With HSE06+D3(BJ)-ATM, we obtain for In1 N3 Y2 in P-3m1 (P = 15 GPa) a calculated minimum direct band gap of 2.993 eV.
Calculations on H4 Li1 V1 in I41md with DFT-r2SCAN (remark: not the ground state; doubtful: it includes the strain energy of another functional's geometry) yield a formation enthalpy of -0.07 eV/atom.
Calculations on Co1 Fe2 Ni4 Pd1 in Pmmm with EAM (force field) yield a G_VRH of 55.03 GPa, a VRH Young's modulus of 147.2 GPa, a Poisson's ratio ν_H in the Hill approximation of 0.337, a polycrystalline longitudinal sound velocity of 4.968 km s⁻¹, a S-wave velocity of the polycrystalline material of 2.462 km s⁻¹ and a Debye temperature Θ_D from the average sound velocity of 362.4 K.
Calculations on TiZrO4 in P-4m2 with DFT-PBEsol yield a D_calc of 5.403 g/cm3, an avg. NN distance r_NN of 1.986 Å, a lattice constant a of 3.483 Å, a length of lattice vector c of 5.146 Å and a ⟨d_NN⟩ (Ti site, 4-fold coordination) of 1.957 Å. When TiZrO4 (orthorhombic, Pbcn) is measured, the density is 5.15 g/cm³ (theoretical density from unit cell).
With rSCAN, we obtain for a nanosheet of Sc2 Se2 Te1 (remark: doubtful) an ionization potential (IP) of 5.85 eV.
Calculations on Heusler MnNi2Ge in Fm-3m (at 10 GPa) with SevenNet-0 (machine-learned potential) yield an atomic volume of 11.4 Å3/atom.
Calculations on 2H-NbSe2 (+1% biaxial strain parallel to (0001)) with GFN1-xTB (tight binding) (remark: doubtful: it relaxed to a cell whose proportions differ from the given one's by over 8%) yield a calculated E_g of 0.00 eV. Experiment gives unstrained NbSe2 (P63/mmc) a band gap of 0 eV (a metal, no gap).
With DFT-PBEsol, we obtain for ordered Sc0.5Al0.5N in R-3m an energy per atom referenced to the Cm atomic arrangement of -28.00 meV atom⁻¹.
Calculations on Bi1 Cl1 Mg2 in R3m with PBE+D3(BJ) (remark: doubtful: the gap is so narrow that the bands may be inverted) yield a m_h* (harmonic average over directions) of 0.070 m0.
Calculations on As1 In4 P2 Sb1 in P-4m2 (P = 8 GPa) with MACE-MPA-0 (machine-learned potential) yield an atomic volume of 26.4 Å3/atom.
Calculations on Ga5AsSb4 in Imm2 with DFT-PBEsol (remark: doubtful: it includes the strain energy of another functional's geometry) yield a formation enthalpy of -0.13 eV/atom.
With PW91, we obtain for In3 N6 Sc2 Y1 in Cm a calculated E_g of 1.14 eV.
Calculations on K4 O4 Pb1 in P-1 (P = 1 GPa) with DFT-r2SCAN yield an atomic volume of 20.3 Å3/atom. Measurements on K4 O4 Pb1 (P-1) at ambient pressure find a volume of 20.79 Å³/atom (diffraction).
Calculations on Cs1 K1 Mg1 Se2 in P-4m2 (P = 3 GPa) with DFT (LDA) yield an atomic volume of 29.6 Å3/atom.
With DFT-PBE, we obtain for C2 N3 Nb3 Zr2 in I4mm (-3% biaxial strain parallel to (100)) a length of lattice vector c of 22.08 Å, a D_calc of 7.840 g/cm3, an avg. NN distance r_NN of 2.176 Å, a shortest center-to-vertex distance in the C coordination polyhedron of 2.138 Å, a first-shell C bond distance (max.) of 2.272 Å and a lattice strain Δd/d_0 of the (100) planes of 2.341 %.
Calculations on H1 Li1 Nb2 O6 in R3 with DFT-PBE yield a formation enthalpy of -2.16 eV/atom.
With optB88-vdW, we obtain for Mg2GaVP4 in I-4 an atomic volume of 22.7 Å3/atom.
With PET-OMat-S (machine-learned potential), we obtain for B3 ZnO (+3% biaxial strain parallel to (111)) (remark: without LO-TO splitting) a highest phonon wavenumber at q = 0 (without LO–TO splitting) of 346 cm-1. As measured, unstrained ZnO (P63mc) has a highest zone-centre phonon of 551.7 cm⁻¹ (single crystal, 10 K, inelastic neutron scattering).
Calculations on Ga1 In1 Se3 in P63/mmc with DFT-PBEsol (remark: doubtful: it includes the strain energy of another functional's geometry) yield a formation enthalpy of -0.36 eV/atom.
Calculations on YGa2AlN4 in I-4m2 with PET-OMAD-S (machine-learned potential) (remark: without LO-TO splitting) yield a highest phonon wavenumber at q = 0 (without LO–TO splitting) of 703 cm-1.
Calculations on Ag2Pd7Sn3 in P3m1 with DFT-PBEsol yield a D_calc of 11.25 g/cm3, an avg. NN distance r_NN of 2.715 Å, a lattice constant a of 4.499 Å, a length of lattice vector c of 11.09 Å and an average Pd-site bond length (first coordination sphere) of 2.905 Å.
With WC, we obtain for C3 Ge1 Nb4 in P-43m a DOS within ~0.2 eV of E_F of 0.469 states/eV per atom.
Calculations on ordered Ga0.375Al0.625As in P3m1 (P3m1 atomic arrangement with 38% mixed pairs) with DFT-PBE yield a configurational energy relative to the ordered P3m1 structure containing 25% unlike pairs of 0.521 meV atom⁻¹.
With PBE+U, we obtain for Cu2 Ga1 In1 O4 in P-3m1 a lowest ω_opt(Γ) (< 0 if imaginary) of 39.60 cm-1.